Computed values

TPSS predicts that In substituting for Cd (site 1 of 5) in Cd5S3Se2 (R3m) (20% In) has a theoretical widest gap near the Fermi level of 0.209 eV and a theoretical gap between filled and empty levels of 0.000 eV.
PBEsol gives Mg substituting for Fe in La2FeAlO6 (R-3) (1 in 4) a theoretical widest gap near the Fermi level of 0.326 eV and a theoretical gap between filled and empty levels of 0.000 eV.
PBE gives Ga substituting for Bi (site 2 of 2) in a sheet of ScBi2SbTe6 (1 in 4) a theoretical widest gap near the Fermi level of 0.743 eV and a theoretical gap between filled and empty levels of 0.743 eV.
PBE+D3(BJ) gives a Bi atom occupying a Sn lattice site (Bi$_{\mathrm{Sn}}$) in SnO (Pmn2$_1$) (doped with 25% bismuth) a theoretical widest gap near the Fermi level of 0.550 eV and a theoretical gap between filled and empty levels of 0.000 eV. As measured, undoped SnO (P4/nmm) has a band gap of 0.7 eV.
PBEsol gives a neutral vacancy on the P sublattice (V$_{\mathrm{P}}$) (site 2 of 2) in Al$_5$P$_2$As$_2$Sb (Imm2) (30-atom supercell) a theoretical widest gap near the Fermi level of 0.308 eV and a theoretical gap between filled and empty levels of 0.000 eV.
r²SCANh gives chalcopyrite AgInS2 (I-42d) a theoretical widest gap near the Fermi level of 1.429 eV and a theoretical gap between filled and empty levels of 1.429 eV. As measured, it has a band gap of 1.9 eV (chalcopyrite).
PBE gives a Sn atom occupying an In lattice site (Sn$_{\mathrm{In}}$) in InF$_3$ (R-3c) (on 1 of 8 sublattice sites) a theoretical widest gap near the Fermi level of 3.296 eV and a theoretical gap between filled and empty levels of 0.000 eV. In experiments on undoped InF3 (R-3c), the band gap is 8.2 eV.
BLYP predicts that an O atom occupying a N lattice site (O$_{\mathrm{N}}$) (next to 4 In, 1 Sc and 1 Y) in InScYN$_3$ (I4mm) (doped with 16.7% oxygen) has a theoretical widest gap near the Fermi level of 0.723 eV and a theoretical gap between filled and empty levels of 0.000 eV.
r²SCAN predicts that GeSiO$_4$ (P-42$_1$m) has a theoretical widest gap near the Fermi level of 3.764 eV and a theoretical gap between filled and empty levels of 3.764 eV.
PBE0 gives a neutral vacancy on the O sublattice (V$_{\mathrm{O}}$) (3-fold site) in H$_2$FeSO$_5$ (C2/c) (36-atom supercell) (remark: doubtful) a theoretical widest gap near the Fermi level of 3.806 eV.
PBE gives GeSc$_2$Te$_4$ (I-4m2) a theoretical widest gap near the Fermi level of 0.247 eV and a theoretical gap between filled and empty levels of 0.247 eV.
LDA gives a F atom occupying an O lattice site (F$_{\mathrm{O}}$) (next to 2 Hf and 1 Sn) in SnHfO$_4$ (Cmmm) (12.5% F-doped, +3% (001) epitaxial strain ({001} in tetragonal indexing)) a theoretical widest gap near the Fermi level of 1.722 eV and a theoretical gap between filled and empty levels of 0.000 eV.
HSE06 gives Mo$_2$SSe$_3$ (Imm2) a theoretical widest gap near the Fermi level of 1.207 eV and a theoretical gap between filled and empty levels of 1.207 eV.
LDA predicts that a neutral vacancy on the Cr sublattice (V$_{\mathrm{Cr}}$) in rhombohedral CrCl$_3$ (32-atom supercell) has a theoretical widest gap near the Fermi level of 1.216 eV and a theoretical gap between filled and empty levels of 0.000 eV. In experiments on undoped CrCl3 (R-3), the optical gap is 1.76 eV (single crystal, low-temperature absorbance).
PBE0@PBE gives a neutral vacancy on the O sublattice (V$_{\mathrm{O}}$) in HfSiO$_4$ (I-4m2) (+1% biaxial epitaxial strain on (001) (ordered-phase indexing), 24-atom simulation cell) a theoretical widest gap near the Fermi level of 5.334 eV and a theoretical gap between filled and empty levels of 5.334 eV. As measured, undoped HfSiO4 (amorphous) has a band gap of 6.0 eV.
PBE predicts that P substituting for S (site 4 of 4) in 8H-ZnS (P63mc) (4.17% P) has a theoretical widest gap near the Fermi level of 1.732 eV and a theoretical gap between filled and empty levels of 0.000 eV. Experimentally, undoped ZnS (8H, P63mc) has a band gap of 3.83 eV.
r²SCAN predicts that Sn substituting for Ga in InGa2Al3P6 (Cm) (1 in 6) has a theoretical widest gap near the Fermi level of 1.705 eV and a theoretical gap between filled and empty levels of 0.000 eV.
LDA predicts that an Ag atom occupying a Si lattice site (Ag$_{\mathrm{Si}}$) (site 2 of 2) in SnSi$_3$O$_8$ (Cmmm) (on 1 of 6 sublattice sites) (remark: doubtful) has a theoretical widest gap near the Fermi level of 2.256 eV.
HSE06@PBE predicts that a Te atom occupying a Se lattice site (Te$_{\mathrm{Se}}$) in rock salt CaSe (Fm-3m) (on 1 of 16 sublattice sites) has a theoretical widest gap near the Fermi level of 3.081 eV and a theoretical gap between filled and empty levels of 3.081 eV. In experiments on undoped CaSe (NaCl structure, Fm-3m), the band gap is 3.85 eV (2 K, indirect, X-Gamma).
TPSS gives a Li atom occupying a Na lattice site (Li$_{\mathrm{Na}}$) in NaCl-type NaH (on 1 of 16 sublattice sites) a theoretical widest gap near the Fermi level of 4.021 eV and a theoretical gap between filled and empty levels of 4.021 eV.
HSE06@PBE gives 2H-MoTe2 (P63/mmc) (under +2% of biaxial strain in the (0001) plane) a theoretical widest gap near the Fermi level of 1.001 eV and a theoretical gap between filled and empty levels of 1.001 eV. Experiment gives unstrained MoTe2 (P63/mmc) a band gap of 1.0 eV (single crystal, resistivity versus temperature).
PBE+U predicts that Sn$_2$ZnMgO$_6$ (R3) has a theoretical widest gap near the Fermi level of 2.303 eV and a theoretical gap between filled and empty levels of 2.303 eV.
HSE06 predicts that neutral interstitial O (O$_{\mathrm{i}}$) in Be$_2$KBO$_3$F$_2$ (R32) (36-atom supercell) has a theoretical widest gap near the Fermi level of 6.571 eV and a theoretical gap between filled and empty levels of 6.571 eV. Measurements on undoped Be2KBO3F2 (R32) find an optical gap of 8.43 eV (UV absorption edge).
HSEsol gives a neutral vacancy on the Sc sublattice (V$_{\mathrm{Sc}}$) (site 1 of 3) in AlSc$_3$YN$_5$ (Cm) (50-atom supercell) (remark: doubtful: the moment doesn't fit the electron count, so bands are partly filled on this k-mesh) a theoretical widest gap near the Fermi level of 0.626 eV, a theoretical gap between filled and empty levels of 0.000 eV, a net spin moment of the cell of 2.25 μB and a largest spin moment on one atom of 0.629 μB.